Calculated properties

[r2SCAN+rVV10] A15 V3Si: modulus of elasticity in shear (isotropic) = 88.3 GPa, E (polycrystalline average) = 232 GPa, aggregate Poisson's ratio = 0.315, second-order elastic constant C11 = 344 GPa, second-order elastic constant C12 = 143 GPa, second-order elastic constant C13 = 143 GPa; vs measured: Young's modulus 213 GPa (ultrasonic), Poisson's ratio 0.298, C11 287.3 GPa (A15, single crystal, 298 K), C12 120.9 GPa (A15, single crystal, 298 K)
[AM05] rock-salt SrSe (Fm-3m): modulus of elasticity in shear (isotropic) = 28.2 GPa, E (polycrystalline average) = 69.5 GPa, aggregate Poisson's ratio = 0.230, second-order elastic constant C11 = 99.0 GPa, second-order elastic constant C12 = 14.8 GPa, second-order elastic constant C13 = 14.8 GPa
[r2SCAN+D3] antifluorite Be2B: modulus of elasticity in shear (isotropic) = 123 GPa, E (polycrystalline average) = 290 GPa, aggregate Poisson's ratio = 0.182, second-order elastic constant C11 = 277 GPa, second-order elastic constant C12 = 89.2 GPa, second-order elastic constant C13 = 89.2 GPa; vs measured: shear modulus 123 GPa (ceramic, ultrasonic velocity)
[optB86b-vdW] cubic NiO: modulus of elasticity in shear (isotropic) = 78.0 GPa, E (polycrystalline average) = 208 GPa, aggregate Poisson's ratio = 0.333, second-order elastic constant C11 = 374 GPa, second-order elastic constant C12 = 125 GPa, second-order elastic constant C13 = 125 GPa; vs measured: shear modulus 90.8 GPa (at 298 K, from the elastic constants), Young's modulus 231.9 GPa (single crystal, 298 K), Poisson's ratio 0.28 (single crystal, 298 K), C11 271 GPa (298 K, ultrasonic), C12 125 GPa (298 K, ultrasonic)
[HSE06] awaruite (FeNi3): modulus of elasticity in shear (isotropic) = 97.7 GPa, E (polycrystalline average) = 248 GPa, aggregate Poisson's ratio = 0.270, second-order elastic constant C11 = 254 GPa, second-order elastic constant C12 = 143 GPa, second-order elastic constant C13 = 143 GPa; vs measured: C11 246 GPa (298 K), C12 148 GPa (298 K)
[SCAN] La3S4 (I-43d): modulus of elasticity in shear (isotropic) = 25.5 GPa, E (polycrystalline average) = 69.1 GPa, aggregate Poisson's ratio = 0.355, second-order elastic constant C11 = 109 GPa, second-order elastic constant C12 = 64.7 GPa, second-order elastic constant C13 = 64.7 GPa
[r2SCAN+D3] C54-TiSi2: modulus of elasticity in shear (isotropic) = 128 GPa, E (polycrystalline average) = 302 GPa, aggregate Poisson's ratio = 0.179, second-order elastic constant C11 = 358 GPa, second-order elastic constant C12 = 23.1 GPa, second-order elastic constant C13 = 88.5 GPa; vs measured: shear modulus 116.9 GPa (single crystal, Hill average of Nakamura's measured elastic constants), Young's modulus 264 GPa (293 K), Poisson's ratio 0.24
[AM05] ZnAl2O4 spinel (Fd-3m, no. 227): modulus of elasticity in shear (isotropic) = 105 GPa, E (polycrystalline average) = 267 GPa, aggregate Poisson's ratio = 0.276, second-order elastic constant C11 = 288 GPa, second-order elastic constant C12 = 154 GPa, second-order elastic constant C13 = 154 GPa; vs measured: shear modulus 95.1 GPa (gahnite, Voigt-Reuss-Hill average, Brillouin scattering), Young's modulus 230 GPa (ceramic), C11 295 GPa (spinel, single crystal, 298 K, Brillouin scattering), C12 163 GPa (spinel, single crystal, 298 K, Brillouin scattering)